Computed values

wurtzite-derived magnesium germanium nitride by evGW0 => computed E_g 4.8 eV [experiment: MgGeN2 (Pna21): band gap 4.28 eV (film, optical transmittance)]
InSbTe3 (No. 160) by HSE06+D3 => computed E_g 0.1 eV
HgCu2Se3 (No. 160) by hybrid DFT (HSE06) => computed E_g 0.0 eV
PtCd8Hg7Se8S8 (No. 1) by hybrid DFT (HSE06) => computed E_g 0.6 eV
Mn2LaGeN (No. 63) by r2SCAN+rVV10 => computed E_g 0.1 eV
K10O3I4 (I4/mmm) by hybrid DFT (HSE06) => computed E_g 2.4 eV
scandium sesquitelluride (No. 70) by hybrid DFT (HSE06) => computed E_g 0.7 eV
Bi4Cs2Se7 (No. 11) by hybrid DFT (HSE06) => computed E_g 1.3 eV
Na4CuTeO6 (P2/c) by DFT (r2SCAN) => computed E_g 1.3 eV
GaScO3 (No. 12) by DD-RSH-CAM with spin-orbit coupling => computed E_g 6.8 eV
MgBi2Ba3O9 (No. 164) by hybrid DFT (HSE06) => computed E_g 0.8 eV
Be2MgS3 (No. 9) by hybrid DFT (HSE06) => computed E_g 4.1 eV
BeCa2N2 (No. 139) by DFT (r2SCAN) => computed E_g 1.5 eV
GaBiSe (No. 62) by hybrid DFT (HSE06) => computed E_g 1.0 eV
BiCaO3 (No. 146) by DD-RSH-CAM with spin-orbit coupling => computed E_g 3.8 eV
BiScCa (No. 139) by r2SCAN+rVV10 => computed E_g 0.0 eV